Calculated properties

According to PBEsol, NiAs-type NbS (space group P63/mmc) (-2.25% uniaxial strain along [11-20]) has a density of states within about 0.2 eV of the Fermi level of 0.646 states/eV per atom, a mean Fermi velocity of 5.311 10⁵ m/s, an energy relative to the unstrained cell of 3.472 meV/atom and a uniaxial stress, positive in tension of -3.649 GPa.
At the BEEF-vdW level, SrCuTeO6 (space group No. 162) shows a density of states within about 0.4 eV of the Fermi level of 0.396 states/eV per atom, a spin polarisation near the Fermi level of 22.97 %, a largest spin moment on one atom of 0.131 μB and an energy relative to the P312 order of 227.6 meV/atom.
According to r2SCAN+SOC, Y7LuC3N (space group No. 160) has a density of states within about 0.4 eV of the Fermi level of 0.668 states/eV per atom.
At the vdW-DF-C09 level, Co3Ni2Cu (space group No. 99) shows a density of states within about 0.2 eV of the Fermi level of 1.030 states/eV per atom, a spin polarisation near the Fermi level of -65.19 % and a largest spin moment on one atom of 1.562 μB.
According to HSE06, ordered In0.125Ga0.375Al0.5N (space group No. 156) (+2.25% uniaxial strain along [0001]) has a volume of 12 Å³/atom.
According to rVV10, Zr2NbPtS8 (space group Imm2) has a volume of 21 Å³/atom.
At the r2SCAN level, Hg3Zn3SSe5 (space group No. 156) shows a volume of 26 Å³/atom.
At the RPA@r2SCAN level, IrGa (space group No. 194) shows an energy of formation of -0.2 eV/atom. Experiment gives IrGa (Pm-3m) a formation enthalpy of -86.6 kJ/mol (298 K, direct synthesis calorimetry).
According to PBEsol, La2GaNiO6 (space group R-3) has a volume of 11 Å³/atom.
According to r2SCAN+D3(BJ), WHfS4 (space group No. 35) has an energy of formation of -1.2 eV/atom.
According to EAM (force field), Pd4Ag (space group No. 166) (-2% uniaxial strain along [11-20]) has an energy relative to the unstrained cell of 2.821 meV/atom and a uniaxial stress, positive in tension of -3.144 GPa.
According to r2SCAN, Nb3VRh4 (space group No. 139) has a volume of 15 Å³/atom.
According to HSE06, FrK2AgAu2P2 (space group No. 12) has a volume of 29 Å³/atom.
According to TASK, C14H12N2O4 (space group No. 2) (at 1.5 GPa) (remark: doubtful: the cell's symmetry or starting geometry may have kept it from a lower structure) has a computed smallest direct gap of 3.378 eV.
According to HSE06, Sn2Si3 (space group Imma) has a computed band gap of 0.3 eV.
At the r2SCAN level, Mg3MoN4 (space group No. 12) shows a volume of 12 Å³/atom.
According to PBEsol, Ti3Ni2Al (space group No. 123) has a lowest optical phonon at the zone centre (negative if imaginary) of 105.8 cm⁻¹.
According to rev-vdW-DF2, ReTe2 (space group P-3m1) has a density of 9.654 g/cm³, a mean distance to the nearest neighbour of 2.712 Å, a lattice constant a of 3.769 Å, a lattice constant c of 6.171 Å and a shortest distance from Re to another atom of 2.712 Å. Experimentally, ReTe2 (orthorhombic, Pbca) has a density of 9.712 g/cm³ (calculated from lattice constants).
According to r2SCAN, TiFeCoGe (space group No. 216) (on the lattice of CrFeCoGe) has an elastic constant C12 of 228.8 GPa, an elastic constant C44 of 148.0 GPa, a largest spin moment on one atom of 0.792 μB, a Poisson's ratio (Hill average) of 0.334, a longitudinal speed of sound in a polycrystal of 6.812 km/s and a transverse speed of sound in a polycrystal of 3.402 km/s.
According to r2SCAN, Ta2VFe3 (space group No. 166) (+4.5% biaxial strain in the (0001) plane) (remark: doubtful) has a net moment of 1.0 μB/atom.
According to vdW-DF2, C6H2B2Cl2O4 (space group P-1) (at 4 GPa) has a volume of 11 Å³/atom. In experiments on C6H2B2Cl2O4 (P-1) at ambient pressure, the volume is 13.04 Å³/atom (100 K, diffraction).
At the r2SCAN level, La2FeIr4Pb3 (space group No. 115) shows a net moment of 0.3 μB/atom.
According to r2SCAN+D3(BJ), PtV2S2Se4 (space group No. 12) has a mean distance from the Pt site to its 4 nearest neighbours of 2.380 Å.
At the LDA level, CoNi3SiGe (space group P-6m2) shows a volume of 11 Å³/atom.